Within PBE, Pb3ZrTi2O9 in Cmm2 (at 7.5 GPa) (remark: doubtful) is found to have a cell length b of 16.74 Å and a shortest Zr–X distance (X in the first shell) of 1.982 Å.

Within rev-vdW-DF2, B₆N₅P in Cm ((001) biaxial strain, ε = -1.5%) is found to have a cell length b of 2.537 Å.

Within PBEsol, NaAgLi2H8N4 in C2 (+3.6% uniaxial strain along [001]) (remark: doubtful) is found to have a cell length b of 10.04 Å.

VSeO₄ in P2₁/c (in the ferromagnetic phase) was studied in r²SCAN, where its cell length b equals 9.805 Å, its c lattice constant equals 8.051 Å, its mass density equals 4.157 g/cm³ and its lattice angle β of the conventional cell equals 98.70 deg. Measurements on VSeO4 (P21/c) find a = 4.017, b = 9.788, c = 8.001 Å (on the paper's own axes).

A sheet of germanium monosulfide was studied in PBEsol (remark: doubtful), where its cell length b equals 3.984 Å.

Within r²SCAN, BaFe2P2O8 in P-1 (+0.8% uniaxial strain along [010]) is found to have a cell length b of 4.832 Å.

Ge2Sb2S5 in Cm (+0.8% uniaxial strain along [001]) was studied in r²SCAN, where its cell length b equals 5.470 Å and its c lattice constant equals 8.686 Å.

As₂SiO₅ in Cmc2₁ was studied in PBE (remark: doubtful), where its cell length b equals 5.035 Å.